Calculated properties

## K2AgAlSbAs (space group No. 12)
r2SCAN results
cell volume per atom: 27.7 Å³ per atom

## Ba2SbF7 (space group No. 14)
r2SCAN+rVV10 results
cell volume per atom: 16.1 Å³ per atom

## SrBiO2I (space group Cmcm)
r2SCAN results
cell volume per atom: 23.3 Å³ per atom
experiment: volume 22.80 Å³/atom (diffraction)

## intermetallic LaPt4Cu (space group No. 187)
r2SCAN results
cell volume per atom: 18.1 Å³ per atom

## Mg4BeSi10O25 (space group No. 67)
LDA results
cell volume per atom: 13.8 Å³ per atom

## PbBrF (space group No. 62)
r2SCAN results
cell volume per atom: 23.7 Å³ per atom
experiment: PbBrF (P4/nmm): volume 22.10 Å³/atom (diffraction)

## Ac2HPO2 (space group No. 8)
r2SCAN+D4 results
cell volume per atom: 19.2 Å³ per atom

## Cs3Lu2Ge3TaTeO16 (space group No. 8)
r2SCANh results
cell volume per atom: 21.3 Å³ per atom

## Cs4Mg3Br4Cl6 (space group No. 64)
r2SCAN results
cell volume per atom: 32.2 Å³ per atom

## SeO2 (space group P212121)
r2SCAN+rVV10 results
cell volume per atom: 14.3 Å³ per atom
experiment: SeO2 (P42/mbc): volume 14.65 Å³/atom (173 K, diffraction)

## MgGa11Nb3O24 (space group Cm)
r2SCAN results
cell volume per atom: 11.5 Å³ per atom

## calcium technetium germanide CaTc2Ge2 (space group No. 12)
PBEsol results
cell volume per atom: 17.9 Å³ per atom

## Tm2O2(O2) (space group No. 12)
r2SCAN results
cell volume per atom: 12.1 Å³ per atom

## barium strontium mercury germanide BaSrHgGe (space group No. 216)
r2SCAN results
cell volume per atom: 32.1 Å³ per atom

## Ga4OSe4 (space group No. 164)
r2SCAN results
cell volume per atom: 24.3 Å³ per atom

## InAsTe3 (space group No. 160)
HSEsol results
cell volume per atom: 28.9 Å³ per atom

## BaHgGeTe4 (space group No. 40)
r2SCAN results
cell volume per atom: 37.6 Å³ per atom

## Tl5AgS8 (space group P-4)
r2SCAN+rVV10 results
cell volume per atom: 26.0 Å³ per atom

## praseodymium zinc phosphide PrZn3P3 (space group No. 194)
r2SCAN results
cell volume per atom: 20.2 Å³ per atom
experiment: volume 20.11 Å³/atom (diffraction)

## B3O2F5 (space group No. 9)
r2SCAN results
cell volume per atom: 11.4 Å³ per atom

## titanium tantalum antimonide Ti2TaSb (space group No. 40)
r2SCAN+rVV10 results
cell volume per atom: 17.8 Å³ per atom

## Ca2BiSbO6 (space group No. 14)
r2SCAN results
cell volume per atom: 13.7 Å³ per atom

## ruthenium aluminum silicide Ru2AlSi (space group No. 225)
r2SCAN results
cell volume per atom: 12.6 Å³ per atom

## hafnium zirconium oxide Hf2ZrO6 (space group No. 87)
r2SCAN0 results
cell volume per atom: 15.8 Å³ per atom